RPBE run on KAg2PS4 in I-42m finished: computed E_gap = 1.33 eV [lab value: band gap = 2.92 eV (powder, optical absorption edge)]
PBE0 run on NaAsS2 in P2_1/c finished: computed E_gap = 2.69 eV [lab value: band gap = 2.23 eV]
HSE06+D3 run on RbPb2Br5 in I4/mcm finished: computed E_gap = 3.79 eV [lab value: optical gap = 3.42 eV (polarized optical absorption edge)]
G0W0@PBE run on Ba3P3O10Cl in Pca2_1, with r2SCAN cell and atomic positions finished: computed E_gap = 8.15 eV
G0W0@r2SCAN, plus r2SCAN's shift by spin-orbit coupling run on K4Nb6O17 in Pna2_1, with r2SCAN cell and atomic positions finished: computed E_gap = 4.73 eV [lab value: band gap = 3.4 eV (layered structure)]
DD-r2SCANH with spin-orbit coupling run on rock-salt SrSe in Fm-3m, at the r2SCAN+rVV10 geometry finished: computed E_gap = 3.66 eV [lab value: band gap = 3.81 eV (NaCl type, single crystal, 2 K, indirect, X conduction band to Γ valence band)]
BLYP run on CsCdInTe3 in C2/c finished: computed E_gap = 0.95 eV [lab value: band gap = 1.78 eV (monoclinic)]
G0W0@r2SCAN run on CsIO3 in R3m, with r2SCAN cell and atomic positions finished: computed E_gap = 5.50 eV [lab value: band gap = 4.2 eV (powder)]
RPBE run on Tl2Te3 in Cc (remark: it relaxed far from the starting structure) finished: computed E_gap = 0.68 eV [lab value: Tl2Te3 (C2/c): band gap = 0.7 eV (single crystal, conductivity and Hall effect)]
PBE0 run on Cr2(SO4)3 in R-3 finished: computed E_gap = 5.59 eV
HISS run on perovskite LaScO3, with r2SCAN cell and atomic positions finished: computed E_gap = 6.78 eV [lab value: band gap = 6.0 eV (onset of optical conductivity)]
GGA-PBE run on Mg2GeSe4 in Pnma finished: computed E_gap = 1.41 eV [lab value: band gap = 2.02 eV (orthorhombic, single crystal)]